crystal	symmetry	method	remark	result	experiment
Pd6CuAu2Zn3	Cmmm	hybrid DFT (HSE06)	-	mean atomic volume 14.8 Å3/atom	-
CsGeP	P3m1	DFT-PBEsol	-	second-order elastic constant C33 54.63 GPa; second-order elastic constant C44 23.98 GPa; ν_VRH 0.255; longitudinal acoustic velocity (polycrystalline average) 3.682 km/s; transverse wave speed c_T in a polycrystalline solid 2.111 km/s; Debye temperature derived from elastic moduli 229.9 K	-
Ba2H3Br	P-3m1	DFT (r2SCAN)	without LO-TO splitting	highest-frequency Γ mode without LO–TO splitting 901 cm⁻¹	-
FeRhF6	R-3	DFT-PBEsol	-	electron effective mass 1.44 mₑ	-
Rb2PdF2I2	Pmm2	optB88-vdW	doubtful	directionally averaged hole effective mass (harmonic mean) 1.236 mₑ	-
MgScIrGe	F-43m	DFT (r2SCAN)	-	electron effective mass 0.25 mₑ	-
Bi2Sb2S2Te3Se	Cm	r²SCAN+D3(BJ)	-	mean atomic volume 30.0 Å3/atom	-
Cd2TiO4	C2/m	MVS	doubtful	directionally averaged hole effective mass (harmonic mean) 2.302 mₑ	-
TeOF2	Pca21	DFT-PBEsol	-	calculated min. direct gap 3.009 eV	-
D03 trimanganese silicide	-	HISS	-	density of states within about 0.2 eV of the Fermi energy 0.423 states/eV per atom; electron spin polarization in an energy window around E_F -60.96 %; highest spin magnetic moment among all atomic sites 4.333 μ_B	ordered moment = 1.72 μB (single crystal, for Mn, single-crystal neutron diffraction)
BeCu2GeSeS3	Cm	hybrid DFT (HSE06)	-	mean atomic volume 18.1 Å3/atom	-
CdMgSe2	Pmc2_1	PET-OMAD-S (machine-learned potential)	-	lowest ω_opt(Γ) (< 0 if imaginary) 28.77 cm⁻¹	-